Calculated properties

When Pt3TiSi4 (space group Pm) (at 3 GPa) is calculated with PET-OMAD-S (machine-learned potential), the cell volume per atom is 15 A^3/atom.
We ran DFT (PBEsol) on HfMoAs2O2 (space group C2/m) and found that its cell volume per atom is 16 A^3/atom.
We ran PBE+D3(BJ) on HfSSe (space group P3m1) (ε_[11-20] = +1%, uniaxial) and found that its cell volume per atom is 23 A^3/atom.
When Ga4TeSe2S (space group P3m1) is calculated with PBE+D3(BJ), the cell volume per atom is 25 A^3/atom.
When CdZnO2 (space group P4/mmm) is calculated with PET-OMat-S (machine-learned potential), the cell volume per atom is 12 A^3/atom.
We ran DFT (PBE) on InAlScYN4 (space group Cm) (ε_[001] = -2.4%, uniaxial) and found that its cell volume per atom is 12 A^3/atom.
We ran DFT (PBE) on PbCsI3 (space group I4/mcm) and found that its cell volume per atom is 51 A^3/atom. In the lab, PbCsI3 (Pnma) shows a volume of 44.39 Å³/atom (293 K, diffraction).
We ran GFN1-xTB (tight binding) on Sn2GeSi (space group Pmm2) (ε_[001] = +0.5%, uniaxial) and found that its cell volume per atom is 28 A^3/atom.
We ran SevenNet-0 (machine-learned potential) on Zn5MgO6 (space group P3m1) and found that its cell volume per atom is 12 A^3/atom.
When Al6Cu2Co (space group I4/mmm) (at 3 GPa) is calculated with DFT-LDA, the cell volume per atom is 15 A^3/atom.
We ran MACE-MPA-0 (machine-learned potential) on WZrLi2O6 (space group R3) (-1.5% biaxial strain parallel to (0001)) and found that its cell volume per atom is 11 A^3/atom.
We ran rev-vdW-DF2 on Ga3InN3Sb (space group P3m1) (-0.5% biaxial strain parallel to (0001)) and found that its cell volume per atom is 16 A^3/atom.
We ran DFT (PBE) on ReWO6 (space group P4/mmm) (+3% biaxial strain parallel to (110)) and found that its cell volume per atom is 14 A^3/atom.
When MgZrOs2C4 (space group P4mm) (-2% biaxial strain in the (110) plane) is calculated with DFT (PBE), the cell volume per atom is 12 A^3/atom.
We ran DFT (PBEsol) on CdBa2TeS6 (space group I4/m) (at 4.5 GPa) and found that its cell volume per atom is 24 A^3/atom.
When C54 TiSi2 (space group Fddd) is calculated with PW91, the cell volume per atom is 14 A^3/atom. In experiments on it, the volume is 14.14 Å³/atom (diffraction).
We ran PW91 on cubic VN and found that its cell volume per atom is 9 A^3/atom. As measured, it has a volume of 8.82 Å³/atom (293 K, diffraction).
When CdSe (space group Fm-3m) (ε_[111] = +1.2%, uniaxial) is calculated with PET-OMat-S (machine-learned potential), the cell volume per atom is 24 A^3/atom. Experimentally, unstrained CdSe (P63mc) has a volume of 28.05 Å³/atom (diffraction).
When HfZr2NbN4 (space group R3m) is calculated with r2SCAN meta-GGA, the cell volume per atom is 12 A^3/atom.
When AlIn2As3 (space group Pm) (ε_[100] = +2.4%, uniaxial) is calculated with DFT (PBEsol), the cell volume per atom is 27 A^3/atom.
When Zn6S3SeTe2 (space group P3m1) (-0.8% biaxial strain parallel to (0001)) is calculated with Stillinger-Weber (force field), the cell volume per atom is 23 A^3/atom.
We ran MACE-MPA-0 (machine-learned potential) on Pb2Os3La (space group P6/mmm) (at 3 GPa) and found that its cell volume per atom is 21 A^3/atom.
We ran PET-OMat-S (machine-learned potential) on Pb2SbBr (space group P3m1) (+1.5% biaxial strain in the (0001) plane) and found that its cell volume per atom is 40 A^3/atom.
We ran DFT (PBEsol) on Ti2N2Se (space group Cmc21) and found that its cell volume per atom is 18 A^3/atom.